At the DFT-PBEsol level, AlGa2N2As (space group P3m1) shows a ΔHf of -0.46 eV/atom.
At the DFT-PBEsol level, a (001)-oriented surface of pyrite-type PtP2 (11.4-Å-thick slab) shows an ionisation energy of 5.43 eV.
At the MACE-MPA-0 (machine-learned potential) level, AgCo3 (space group Pm-3m) shows an incompressibility of 167 GPa.
At the DFT-r2SCAN level, a neutral Ge vacancy in rutile GeO2 (space group P42/mnm) (48-atom cell) shows a net spin magnetisation per cell of 4 μ_B and a largest local magnetic moment (spin contribution) of 0.450 μ_B.
At the r2SCAN+D3(BJ) level, a sheet of Sn4S3Se5 (space group Pm) (2 layers) (remark: doubtful) shows an E_vac − E_CBM of 5.23 eV.
According to DFT-HSE06, a neutral vacancy (v_Si) (site 4 of 4) in Si (space group P-1) (32-atom simulation cell) has a computed largest gap near EF of 0.650 eV and a computed highest occupied to lowest unoccupied eigenvalue gap of 0.650 eV. When undoped Si (Fd-3m) is measured, the band gap is 1.1 eV (bulk).
According to DFT (LDA), a (110)-oriented surface of InAgTe2 chalcopyrite (9.0-Å-thick slab) has a computed band gap Eg of 1.03 eV. As measured, bulk InAgTe2 (I-42d) has a band gap of 0.95 eV (300 K, thermal gap).
At the HSE06@PBE level, AlGaO3 (space group R32) shows a computed band gap Eg of 5.47 eV. Experimentally, AlGaO3 (alloy, R-3c) has a band gap of 6.45 eV (film, XPS energy-loss onset).
According to DFT-PBE, a neutral missing Mg atom (v_Mg) (site 1 of 2) in ordered Mg0.8Zn0.2S (space group C2/m) (30-site supercell, all Δμ = 0 relative to the elemental phases) has a defect formation energy of 4.98 eV.
According to DFT-HSE06, a sheet of WMoTe3S has a computed band gap Eg of 0.00 eV.
At the PET-OMat-S+D3(BJ) (machine-learned potential) level, a 2D slab of ordered Mg0.5Cd0.5I2 (space group C2/m) (1-layer) shows a ΔHf of -1.05 eV/atom.
According to DFT-PBEsol, a (100)-oriented surface of ordered Cs0.5Li0.5Br (space group P4/nmm) (15.7-Å-thick slab) has an ionisation energy of 6.03 eV.